[revTPSS] FeCoPtNi (space group Pmmm, No. 47), (010)-plane biaxial strain: -1.6%: total magnetic moment per atom = 1.41 μB per atom; vs measured: unstrained Fe0.25Co0.25Ni0.25Pt0.25 (alloy, Fm-3m): saturation moment per atom = 1.456 μB (50 K, isothermal magnetization curve)
[SevenNet-l3i5 (machine-learned potential)] Lu2ZrN2S2 (space group P-6m2, No. 187): E_f = -1.50 eV atom⁻¹
[revPBE] cubic hafnia (space group Fm-3m, No. 225): lowest zone-center optical phonon frequency (negative if imaginary) = 231.6 cm-1
[PET-MAD-S 1.6 (machine-learned potential)] WV3As4 (space group P-3m1): E_f = -0.38 eV atom⁻¹